According to DFT (LDA), RhAl5 [P-62m] has a V/N of 15 A^3/atom.
According to GFN1-xTB (tight binding), Ge1 Si1 [P6_3mc, no. 186] has a V/N of 23 A^3/atom.
Experimentally, NO2 (P21/c) has a volume of 13.54 Å³/atom (228 K, diffraction). At the HSE06+D3 level, monoclinic NO2 shows a V/N of 13 A^3/atom.
According to HISS+SOC, TlSe-type InGaTe2 [I4/mcm, no. 140] has a V/N of 31 A^3/atom.
According to DFT (LDA), RuCo3Al4 [P4/mmm] has a V/N of 12 A^3/atom.
At the PET-OMat-S (machine-learned potential) level, Eu2 Se1 Te1 [Pmmn, no. 59] shows a V/N of 32 A^3/atom.
At the DFT-PBEsol level, Fe1 Ga12 Ru3 [Amm2, no. 38] (biaxial ε_∥ = +1.2%, (001) plane) shows a V/N of 17 A^3/atom.
At the DFT (LDA) level, Cs2RbPF6 [Fm-3m] shows a V/N of 18 A^3/atom.
At the DFT-HSE06 level, C1 Ti6 [P-31m, no. 162] shows a V/N of 16 A^3/atom.
According to SevenNet-0 (machine-learned potential), V2GaC MAX phase (biaxial ε_∥ = +1.5%, (0001) plane) has a V/N of 12 A^3/atom.
According to DFT (LDA), Al1 As1 Ga2 N2 [P3m1, no. 156] has a V/N of 14 A^3/atom.
According to PET-OMAD-S (machine-learned potential), Rh1 V1 Zn1 [P4/nmm, no. 129] has a V/N of 13 A^3/atom.
At the DFT-r2SCAN level, Co1 Pt8 [I4/mmm, no. 139] shows a V/N of 15 A^3/atom.
At the DFT-HSE06 level, Cr1 Ir2 Ru4 Ti1 [Cmmm, no. 65] shows a V/N of 13 A^3/atom.
According to PET-OMat-S (machine-learned potential), O8 Sb1 V2 Y1 [I-4m2, no. 119] has a V/N of 14 A^3/atom.
According to DFT-r2SCAN, CsRbHOCl [P1] (-0.75% biaxial strain in the (001) plane) has a V/N of 27 A^3/atom.
According to TM, Li2 Na2 O4 Sn1 [C2/m, no. 12] (remark: doubtful: the cell isn't fully relaxed) has a V/N of 12 A^3/atom.
In experiments on unstrained Ti2Pd (I4/mmm), the volume is 16.00 Å³/atom (diffraction). According to PET-MAD-S 1.6 (machine-learned potential), MoSi2-type Ti2Pd [I4/mmm, no. 139] (biaxial ε_∥ = +0.75%, (110) plane) has a V/N of 16 A^3/atom.
At the vdW-DF2 level, Au1 Ni1 Pb2 [P-3m1, no. 164] (biaxial ε_∥ = -3.6%, (10-10) plane) shows a V/N of 25 A^3/atom.
At the WC level, Al1 O1 Sc3 [Pm-3m, no. 221] shows a V/N of 16 A^3/atom.
At the PET-OMat-S (machine-learned potential) level, Hg1 Mg2 Zr2 [I4/mmm, no. 139] shows a V/N of 22 A^3/atom.
At the DFT-r2SCAN level, CrCo2In [Fm-3m] shows a V/N of 13 A^3/atom.
According to DFT-PBEsol, Li2 Pb1 [Cmcm, no. 63] has a V/N of 20 A^3/atom.
At the DFT-HSE06 level, Cd2 Hg1 Te6 Zn3 [P3m1, no. 156] shows a V/N of 32 A^3/atom.